CHGNet 0.3.0+D3(BJ) (machine-learned potential) predicts that HfSe2 (Pa-3, No. 205) has a VRH shear modulus G of 26.01 GPa, a modulus of elasticity (Hill average) of 73.23 GPa, a relative energy (octahedral 1T polymorph taken as zero) of 115.1 meV/atom, a Poisson's ratio (Hill) of 0.408, a polycrystalline P-wave velocity of 4.572 km s⁻¹ and a polycrystalline transverse sound velocity of 1.804 km s⁻¹.
In experiments on AlAs (F-43m), the shear modulus is 44 GPa and the Young's modulus is 116 GPa. GFN1-xTB (tight binding) predicts that wurtzite AlAs has a VRH shear modulus G of 27.43 GPa, a modulus of elasticity (Hill average) of 72.44 GPa, an elastic stiffness constant C11 of 106.2 GPa, an elastic stiffness constant C12 of 54.31 GPa, an elastic stiffness constant C13 of 37.63 GPa and an elastic stiffness constant C33 of 134.2 GPa.
Experiment gives BN (F-43m) a shear modulus of 405 GPa (cubic, polycrystal, 298 K, binderless sintered, grain size 2-12 um), a Young's modulus of 833 GPa (zincblende), a C11 of 820 GPa (cubic (c-BN)), a C12 of 190 GPa and a C44 of 480 GPa (cubic). PBEsol gives BN (F-43m, No. 216) a VRH shear modulus G of 389.5 GPa, a modulus of elasticity (Hill average) of 875.8 GPa, an elastic stiffness constant C11 of 795.9 GPa, an elastic stiffness constant C12 of 184.8 GPa and an elastic stiffness constant C44 of 458.2 GPa.
PET-OMAD-S (machine-learned potential) gives MgZnSSe (R3m, No. 160) a VRH shear modulus G of 32.03 GPa, a modulus of elasticity (Hill average) of 84.10 GPa, an elastic stiffness constant C11 of 120.0 GPa, an elastic stiffness constant C12 of 59.51 GPa, an elastic stiffness constant C13 of 45.69 GPa and an elastic stiffness constant C33 of 132.9 GPa.
PET-OMat-S (machine-learned potential) gives NaAs (P4/mmm) a VRH shear modulus G of 28.30 GPa, a modulus of elasticity (Hill average) of 70.42 GPa, a relative total energy (P212121 phase taken as zero) of 119.0 meV/atom, a Poisson's ratio (Hill) of 0.244, a polycrystalline P-wave velocity of 4.598 km s⁻¹ and a polycrystalline transverse sound velocity of 2.674 km s⁻¹.
SevenNet-l3i5 (machine-learned potential) predicts that Ta3Nb4VN8 (Cm, No. 8) has a VRH shear modulus G of 163.4 GPa, a modulus of elasticity (Hill average) of 415.9 GPa, a Poisson's ratio (Hill) of 0.273, a polycrystalline P-wave velocity of 7.117 km s⁻¹, a polycrystalline transverse sound velocity of 3.980 km s⁻¹ and a θD from the mean sound velocity of 596.0 K.
SevenNet-0 (machine-learned potential) predicts that Bi2FeAlO6 (R3, No. 146) (remark: not the ground state) has a VRH shear modulus G of 52.37 GPa, a modulus of elasticity (Hill average) of 125.7 GPa, an elastic stiffness constant C11 of 171.0 GPa, an elastic stiffness constant C12 of 55.79 GPa, an elastic stiffness constant C13 of 14.13 GPa and an elastic stiffness constant C33 of 133.0 GPa.
PET-OMat-S (machine-learned potential) gives 6R-CaGe2 (R-3m) a VRH shear modulus G of 35.03 GPa, a modulus of elasticity (Hill average) of 84.75 GPa, an elastic stiffness constant C11 of 101.6 GPa, an elastic stiffness constant C12 of 26.15 GPa, an elastic stiffness constant C13 of 26.21 GPa and an elastic stiffness constant C33 of 80.26 GPa.
MACE-MPA-0 (machine-learned potential) predicts that InScSi2O7 (C2) has a VRH shear modulus G of 64.73 GPa, a modulus of elasticity (Hill average) of 169.8 GPa, a Poisson's ratio (Hill) of 0.311, a polycrystalline P-wave velocity of 7.630 km s⁻¹, a polycrystalline transverse sound velocity of 3.992 km s⁻¹ and a θD from the mean sound velocity of 577.7 K.
PET-OMat-S (machine-learned potential) predicts that K4Bi3 (Cmcm, No. 63) has a VRH shear modulus G of 7.40 GPa, a modulus of elasticity (Hill average) of 18.57 GPa, a Poisson's ratio (Hill) of 0.254, a polycrystalline P-wave velocity of 2.311 km s⁻¹, a polycrystalline transverse sound velocity of 1.327 km s⁻¹ and a θD from the mean sound velocity of 124.1 K.
PET-OMat-S (machine-learned potential) gives TaTiC (P3m1) a VRH shear modulus G of 83.44 GPa, a modulus of elasticity (Hill average) of 217.4 GPa, an elastic stiffness constant C11 of 375.2 GPa, an elastic stiffness constant C12 of 91.96 GPa, an elastic stiffness constant C13 of 89.37 GPa and an elastic stiffness constant C33 of 363.8 GPa.
PBEsol gives SnHfO4 (Cmmm) a VRH shear modulus G of 97.03 GPa, a modulus of elasticity (Hill average) of 252.0 GPa, a Poisson's ratio (Hill) of 0.299, a polycrystalline P-wave velocity of 6.451 km s⁻¹ and a polycrystalline transverse sound velocity of 3.456 km s⁻¹.
r²SCAN+rVV10 predicts that AlGaP2 (P3m1, No. 156) has a VRH shear modulus G of 52.77 GPa, a modulus of elasticity (Hill average) of 132.6 GPa, an elastic stiffness constant C11 of 168.5 GPa, an elastic stiffness constant C12 of 59.74 GPa and an elastic stiffness constant C13 of 41.24 GPa.
PET-MAD-S 1.6 (machine-learned potential) predicts that Ga3AlN3P (Cm, No. 8) has a VRH shear modulus G of 84.59 GPa and a modulus of elasticity (Hill average) of 214.0 GPa.
PET-OMat-S (machine-learned potential) predicts that TaV2N3 (P-6m2, No. 187) has a VRH shear modulus G of 234.5 GPa, a modulus of elasticity (Hill average) of 571.4 GPa, an elastic stiffness constant C11 of 648.3 GPa, an elastic stiffness constant C12 of 167.5 GPa, an elastic stiffness constant C13 of 153.6 GPa and an elastic stiffness constant C33 of 809.2 GPa.
PET-OMAD-S (machine-learned potential) predicts that MgSiAs2 (Pna21, No. 33) has a VRH shear modulus G of 25.42 GPa, a modulus of elasticity (Hill average) of 66.75 GPa, a Poisson's ratio (Hill) of 0.313, a polycrystalline P-wave velocity of 5.108 km s⁻¹, a polycrystalline transverse sound velocity of 2.666 km s⁻¹ and a θD from the mean sound velocity of 310.2 K.
PET-OMat-S (machine-learned potential) gives LiY3Pd2Cd2 (R-3m, No. 166) a VRH shear modulus G of 8.91 GPa, a modulus of elasticity (Hill average) of 25.21 GPa, an elastic stiffness constant C11 of 65.83 GPa, an elastic stiffness constant C12 of 57.30 GPa, an elastic stiffness constant C13 of 43.28 GPa and an elastic stiffness constant C33 of 48.54 GPa.
Stillinger-Weber (force field) gives Cd2Zn2SSe3 (Pm, No. 6) a VRH shear modulus G of 34.13 GPa, a modulus of elasticity (Hill average) of 87.15 GPa, a Poisson's ratio (Hill) of 0.277, a polycrystalline P-wave velocity of 4.563 km s⁻¹, a polycrystalline transverse sound velocity of 2.536 km s⁻¹ and a θD from the mean sound velocity of 289.8 K.
MACE-MPA-0 (machine-learned potential) predicts that half-Heusler LuPtBi has a VRH shear modulus G of 31.61 GPa, a modulus of elasticity (Hill average) of 86.20 GPa, an elastic stiffness constant C11 of 160.7 GPa, an elastic stiffness constant C12 of 77.45 GPa, an elastic stiffness constant C44 of 26.26 GPa and a Poisson's ratio (Hill) of 0.363.
MACE-MPA-0 (machine-learned potential) gives LuInGa2O6 (R3) a VRH shear modulus G of 67.46 GPa, a modulus of elasticity (Hill average) of 176.6 GPa, an elastic stiffness constant C11 of 284.1 GPa, an elastic stiffness constant C12 of 144.3 GPa, an elastic stiffness constant C13 of 89.35 GPa and an elastic stiffness constant C33 of 208.8 GPa.
optB88-vdW gives CdCl2 (R-3m, No. 166) a VRH shear modulus G of 10.91 GPa, a modulus of elasticity (Hill average) of 28.46 GPa, an elastic stiffness constant C11 of 53.45 GPa, an elastic stiffness constant C12 of 21.28 GPa and an elastic stiffness constant C13 of 14.55 GPa.
MACE-MPA-0 (machine-learned potential) gives Ni7Au (Fm-3m, No. 225) (keeping the CuNi7 lattice) a VRH shear modulus G of 109.0 GPa, a modulus of elasticity (Hill average) of 290.4 GPa, an elastic stiffness constant C11 of 371.1 GPa, an elastic stiffness constant C12 of 246.1 GPa, an elastic stiffness constant C44 of 158.2 GPa and a Poisson's ratio (Hill) of 0.332.
rVV10 predicts that WO2 (P63/mmc, No. 194) has a VRH shear modulus G of 60.76 GPa, a modulus of elasticity (Hill average) of 154.3 GPa, an elastic stiffness constant C11 of 503.3 GPa, an elastic stiffness constant C12 of 168.4 GPa and an elastic stiffness constant C13 of 14.56 GPa.
PET-OMat-S (machine-learned potential) predicts that Ga5N4As (R3m) has a VRH shear modulus G of 63.83 GPa, a modulus of elasticity (Hill average) of 163.4 GPa, an elastic stiffness constant C11 of 211.3 GPa, an elastic stiffness constant C12 of 70.51 GPa, an elastic stiffness constant C13 of 76.67 GPa and an elastic stiffness constant C33 of 248.5 GPa.
When unstrained CsMnF3 (Pm-3m) is measured, the ordered moment is 4.77 μB (for Mn, 10 K, neutron powder diffraction). r²SCAN predicts that cubic perovskite CsMnF3 (keeping the CsCdF3 lattice) has a VRH shear modulus G of 23.58 GPa, a modulus of elasticity (Hill average) of 59.19 GPa, an elastic stiffness constant C11 of 62.25 GPa, an elastic stiffness constant C12 of 29.29 GPa, an elastic stiffness constant C44 of 29.97 GPa and a max. atomic spin moment ms of 4.647 μ_B.
PET-OMat-S (machine-learned potential) gives InGaAlSb3 (Cm) (Cm order with 57% unlike pairs) a VRH shear modulus G of 23.14 GPa, a modulus of elasticity (Hill average) of 58.70 GPa, a highest Γ-point phonon frequency of the simulation cell of 297.9 1/cm, a configurational energy relative to the ordered Cm structure containing 71% unlike pairs of 4.767 meV/atom, a Poisson's ratio (Hill) of 0.269 and a calculated Vickers hardness (empirical relation) of 3.494 GPa.
PET-OMat-S (machine-learned potential) gives Zn4Hg2SeSTe4 (C2) a VRH shear modulus G of 19.28 GPa, a modulus of elasticity (Hill average) of 50.34 GPa, a Poisson's ratio (Hill) of 0.305, a polycrystalline P-wave velocity of 3.361 km s⁻¹, a polycrystalline transverse sound velocity of 1.780 km s⁻¹ and a θD from the mean sound velocity of 192.3 K.
LDA predicts that Al2NP (P-4m2) has a VRH shear modulus G of 67.81 GPa, a modulus of elasticity (Hill average) of 173.1 GPa, an elastic stiffness constant C11 of 240.9 GPa, an elastic stiffness constant C12 of 68.99 GPa and an elastic stiffness constant C13 of 100.8 GPa.
PBE+D3(BJ) predicts that Hg6S5Se (P-4m2) (remark: doubtful) has a VRH shear modulus G of 12.12 GPa, a modulus of elasticity (Hill average) of 33.88 GPa, an elastic stiffness constant C11 of 77.56 GPa, an elastic stiffness constant C12 of 37.02 GPa, an elastic stiffness constant C13 of 50.60 GPa and an elastic stiffness constant C33 of 62.82 GPa.
PET-MAD-S 1.6 (machine-learned potential) gives ZrTiGeSi3 (C2) a VRH shear modulus G of 81.22 GPa and a modulus of elasticity (Hill average) of 196.9 GPa.
PET-OMat-S (machine-learned potential) gives CdMg7S6Te2 (P3m1) a VRH shear modulus G of 16.07 GPa, a modulus of elasticity (Hill average) of 43.25 GPa, an elastic stiffness constant C11 of 70.92 GPa, an elastic stiffness constant C12 of 37.34 GPa, an elastic stiffness constant C13 of 31.67 GPa and an elastic stiffness constant C33 of 76.95 GPa.
SevenNet-0 (machine-learned potential) predicts that NaIrSi3 (I4mm, No. 107) (remark: doubtful: it relaxed to a cell whose proportions differ from the given one's by over 8%) has a VRH shear modulus G of 20.56 GPa, a modulus of elasticity (Hill average) of 57.68 GPa, an elastic stiffness constant C11 of 127.8 GPa, an elastic stiffness constant C12 of 60.32 GPa, an elastic stiffness constant C13 of 100.2 GPa and an elastic stiffness constant C33 of 157.9 GPa.